Crystal & Space group & System & Theory & Result & measured \\
\hline
tetragonal CaNPd & No. 131 & - & r2SCAN & formation energy per atom -0.63 eV atom⁻¹ & - \\
monoclinic Cl2HNa & No. 12 & - & DD-r²SCANH & theoretical band gap E_g 9.03 eV & - \\
1T-SiTe2 & - & - & r2SCAN & formation energy per atom 0.05 eV atom⁻¹ & - \\
Ge2TeI2 & P-3m1 & - & HSE06 & theoretical band gap E_g 1.64 eV & - \\
CaRhH7 & Imm2 & - & HSE06 & theoretical minimum vertical gap between the valence and conduction bands 4.35 eV & - \\
tetragonal Bi2OSr4 & No. 107 & - & r²SCAN with spin-orbit coupling & valence-band-edge spin splitting calculated with r²SCAN 0.000 meV; Rashba spin-orbit coupling strength at the top of the valence band in r2SCAN 0.01 eV Å; r²SCAN spin-splitting energy ΔE at the CBM 0.000 meV; r2SCAN Rashba coefficient α_R at the CBM 0.00 eV Å; r2SCAN VBM valley splitting 0.000 meV & - \\
cubic Ba2NbO6Tl & No. 225 & - & an optimally tuned hybrid (PBE-based, with a spin-orbit correction) & theoretical band gap indirectness (E_dir − E_g) from the optimally tuned hybrid 0.28 eV & - \\
monoclinic Be2F6Zn & No. 5 & - & r2SCAN & formation energy per atom -3.15 eV atom⁻¹ & - \\
tetragonal LaReSi & No. 129 & - & PBEsol & average volume per atom 20.8 Å3/atom & - \\
monoclinic Na4P2S6 & No. 12 & - & r²SCAN+rVV10 & maximum phonon frequency ω_max at the Gamma point (no NAC) 573 cm^-1; Raman shift of the strongest line from 120 to 400 cm⁻¹ 377 cm^-1; differential Raman cross-section per unit volume of the most intense peak between 120 and 400 cm⁻¹ 413.0 10⁻⁹ per cm and steradian; total Raman scattering efficiency in the 120–400 cm⁻¹ range (excluding LO modes) 949.5 10⁻⁹ per cm and steradian; integrated intensity of the strongest Raman peak between 120 and 400 cm⁻¹ relative to the whole spectrum 36 % & - \\
hexagonal CsI3Mg & No. 194 & - & r2SCAN & maximum phonon frequency ω_max at the Gamma point (no NAC) 267 cm^-1; Raman shift of the most intense peak 114 cm^-1; scattering efficiency S of the strongest band at Raman shifts above 50 cm⁻¹ 234.5 10⁻⁹ per cm and steradian; combined scattering efficiency of all Raman peaks above 50 cm⁻¹ (longitudinal optical phonons omitted) 363.5 10⁻⁹ per cm and steradian; area fraction of the strongest peak in the Raman spectrum 64 % & - \\
rhombohedral InSbTeZn & No. 160 & - & r²SCAN+rVV10 & average volume per atom 31.6 Å3/atom & - \\
monoclinic Ge2P2Se2Zn & No. 6 & - & optB86b-vdW & average volume per atom 22.5 Å3/atom & - \\
trigonal I5La3Li2 & No. 164 & - & PBEsol, fully quasi-harmonic & PBEsol orientation-averaged coefficient of linear thermal expansion α at 300 K in the full quasiharmonic approximation 27.6 ×10⁻⁶ K⁻¹ & - \\
rhombohedral As2Au3Tl3 & No. 166 & - & r²SCAN+rVV10 & crystal density 11.18 g/cm3; energy relative to competing phases 45 meV atom⁻¹; atomisation energy per atom 3.10 eV atom⁻¹; density of states at the Fermi level 0.06 per eV per atom & - \\
orthorhombic PbSiTe3 & No. 36 & - & r2SCAN & ε_∞ 10.07 & - \\
trigonal GaSbSe2Zn2 & No. 156 & - & r²SCAN+rVV10 & formation energy per atom -0.56 eV atom⁻¹ & - \\
trigonal CdHSbSr & No. 156 & - & r2SCAN & formation energy per atom -0.66 eV atom⁻¹ & - \\
Cd(SeCN)2 & P21/c & - & an optimally tuned hybrid (PBE-based) & optimally tuned α_SR 43.0 %; mean-square spread of the Wannier orbital chosen for optimal tuning 3.47 Å² & - \\
orthorhombic AlHO2 & No. 36 & - & r²SCAN+D4 & average volume per atom 7.9 Å3/atom & volume 8.16 Å³/atom (diffraction) \\
Tc2PdAl2 & I4/mmm & - & PBE & crystal density 8.33 g/cm3; energy relative to competing phases 22 meV atom⁻¹; atomisation energy per atom 5.46 eV atom⁻¹; density of states at the Fermi level 0.46 per eV per atom & - \\
triclinic Br4Ga2I3K & No. 2 & - & r²SCAN+rVV10 & formation energy per atom -1.01 eV atom⁻¹ & - \\
tetragonal AsMg6N2Sb & No. 123 & - & HSE06 & magnetization M 0.00 μB/atom & - \\
hexagonal PPtSr & No. 187 & wavelength: 633, thickness: 10 & r²SCAN, for the best-conducting or the mean polarisation & lowest plasmon energy for the electric field along the most conductive direction or averaged over directions 1.08 eV; photon energy at which the interband ε_2 reaches 1 for the best-conducting or the mean polarization 1.06 eV & - \\